formula	method	density of states within about 0.2 eV of the Fermi level [states/eV per atom]	mean Fermi velocity [10⁵ m/s]	shear modulus (Hill average) [GPa]	Young's modulus (Hill average) [GPa]	elastic constant C11 [GPa]	elastic constant C12 [GPa]	lab value
fluorite-type Al2Cu	r²SCAN	0.269	11.88	63.73	159.4	179.2	70.35	Al2Cu (I4/mcm): shear modulus 41.4 GPa (4.2 K, ultrasonic pulse-echo); Al2Cu (body-centred tetragonal, I4/mcm): Young's modulus 105 GPa